DFT results

formula, space group, theory, bulk modulus [GPa], observed
Zr2GaSb, Amm2, PET-OMAD-S (machine-learned potential), 105, -
Sn3Se2S4, "P-1, #2", MACE-MPA-0+D3(BJ) (machine-learned potential), 38, -
NaCl-type SnS, -, r²SCAN, 60, "SnS (Pnma): bulk modulus = 38.68 GPa (polycrystal, 97% dense, ultrasonic speeds)"
AuAg, "P4/mmm, #123", r²SCAN, 129, -
Mg2HfZrO6, R3, MACE-MPA-0 (machine-learned potential), 141, -
V2TiC3, "Immm, #71", GFN1-xTB (tight binding), 239, -
Ni4TiAs2, "P42/mnm, #136", PET-OMat-S (machine-learned potential), 167, -
Zr8SiCN6, "C2/m, #12", PET-MAD-S 1.6 (machine-learned potential), 202, -
Pd4TeSe7, R3, PET-OMAD-S (machine-learned potential), 89, -
ZrHf3Si4S4, "I4mm, #107", GGA-PBEsol, 145, -
Pt3RbCsS4, "Fmm2, #42", GGA-PBE, 18, -
NbRuO4, "Cmmm, #65", SevenNet-0 (machine-learned potential), 219, -